When substitutional bromine (site 2 of 2) in 4H-germanium in P63/mmc, #194 (1 of 32 replaced) is calculated with HSE06 (remark: doubtful: the cell, or its vacuum, may be too small for this result), the calculated largest energy gap near the Fermi level is 0.583 eV.

We ran HSE06 on chlorine on the oxygen site (2-fold site) in strontium vanadium oxide (SrV3O7) in Pmmn, #59 (3.57% Cl substitution) and found that its calculated largest energy gap near the Fermi level is 3.184 eV, its calculated E_gap (HOMO-LUMO) is 3.184 eV, its net spin magnetisation per cell is 13 μB and its maximum local spin moment is 1.587 μB.

When Pb3Sn3Se2Te4 in Cm, #8 is calculated with r2SCAN+rVV10, the calculated largest energy gap near the Fermi level is 0.415 eV and the calculated E_gap (HOMO-LUMO) is 0.415 eV.

When iodine on the sulfur site (next to 4 Hg) in Hg3ZnS2Se2 in Pmm2, #25 (1 of 8 replaced) is calculated with HSE06, the calculated largest energy gap near the Fermi level is 0.487 eV and the calculated E_gap (HOMO-LUMO) is 0.000 eV.

Experiment gives undoped ZnP2 (P21/c) a band gap of 1.6 eV (a direct gap, at an unstated temperature, from exciton absorption spectra). We ran HSE06 on beryllium on the zinc site (site 1 of 2) in beta-zinc diphosphide in P21/c, #14 (1 of 8 replaced) and found that its calculated largest energy gap near the Fermi level is 1.527 eV and its calculated E_gap (HOMO-LUMO) is 1.527 eV.

We ran optPBE-vdW on beryllium cadmium zinc sulfide (BeCdZn2S4) in R3m, #160 and found that its calculated largest energy gap near the Fermi level is 1.780 eV and its calculated E_gap (HOMO-LUMO) is 1.780 eV.

We ran r2SCAN+D3(BJ) on Sb substituting for Mg (site 2 of 3) in Mg5Zn3O8 in P2/m (1 in 10) (remark: doubtful: a missing or small moment may come from starting with too little spin, or none) and found that its calculated largest energy gap near the Fermi level is 1.690 eV and its calculated E_gap (HOMO-LUMO) is 0.000 eV.

When a neutral native cesium interstitial in cesium gallium hydride (CsGaH4) in Pnma, #62 (periodic cell with 48 atoms) is calculated with PBEsol, the calculated largest energy gap near the Fermi level is 4.187 eV and the calculated E_gap (HOMO-LUMO) is 0.000 eV.